PBE gives chalcopyrite AgAlS2 (I-42d) a volume of 21.6 Å³ per atom. As measured, it has a volume of 20.80 Å³/atom (diffraction).

SevenNet-0 (machine-learned potential) predicts that ScAuGe (P63mc) has a volume of 19.1 Å³ per atom. When ScAuGe (P63mc) is measured, the volume is 18.34 Å³/atom (diffraction).

PBEsol predicts that simple cubic Ge (Pm-3m) has a volume of 19.2 Å³ per atom. Experiment gives Ge (Fd-3m) a volume of 22.63 Å³/atom (diffraction).

PBEsol gives ordered Hf0.5Zr0.5Ge0.5Si0.5O4 (Pm) a volume of 10.6 Å³ per atom.

PET-OMAD-S+D3(BJ) (machine-learned potential) gives Mg2ZnSi3N6 (Cm) a volume of 10.5 Å³ per atom.

LDA predicts that hafnon (HfSiO4) has a volume of 10.5 Å³ per atom. Experimentally, it has a volume of 10.73 Å³/atom (diffraction).

PET-OMat-S (machine-learned potential) gives ordered AlAs0.5Sb0.5 (Cm) a volume of 26.8 Å³ per atom.

MACE-MPA-0 (machine-learned potential) gives rock salt YSe a volume of 24.1 Å³ per atom. When it is measured, the volume is 23.19 Å³/atom (diffraction).